Simulation summary

| Crystal | Symmetry | Case | Functional | Remark | Result | experiment |
|---|---|---|---|---|---|---|
| Ga5AlP5Sb | P3m1 | - | GFN1-xTB (tight binding) | - | average volume per atom 23 Å3/atom | - |
| Cs2ZrPCl | P-6m2 | - | DFT (LDA) | - | density of states N(E) averaged over approximately E_F ± 0.2 eV 1.132 states/eV per atom | - |
| fluorite-type CoSi2 | Fm-3m | +1.5% shear strain between [001] and [110] | DFT (LDA) | without LO-TO splitting | maximum zone-center phonon frequency (no LO-TO splitting) 352 cm^-1 | - |
| BaSiN2 | Cmce | -1% uniaxial strain along [010] | DFT (PBE) | - | calculated band gap E_g 2.9 eV | unstrained BaSiN2 (Cmce): band gap 4.1 eV (powder, diffuse reflectance) |
| CaIn2Si2 | P4mm | +1.5% uniaxial strain along [001] | PBE+D4 | - | average volume per atom 27 Å3/atom | - |
| Ti3VSi8 | Amm2 | -2.4% biaxial strain in the (001) plane | DFT (r2SCAN) | - | density of states N(E) averaged over approximately E_F ± 0.4 eV 0.330 states/eV per atom; elastic strain energy 20.07 meV per atom; direction-averaged in-plane stress σ_ip (positive for tension) -10.09 GPa | - |
| TiPt2Se3S3 | - | atomically thin sheet | HSEsol | doubtful: the step to a band edge, which was taken from another method's bands, may not hold here | IP 5.7 eV | - |
| InAlN2 | P3m1 | +1% uniaxial strain along [0001] | GW (G₀W₀@PBE) | - | calculated E_g^dir 1.680 eV | Al0.5In0.5N (alloy, wurtzite, P63mc): optical gap 2.56 eV (film, sputtered on sapphire, degenerate n-type 10^20-10^21 cm-3, Burstein-Moss shifted) |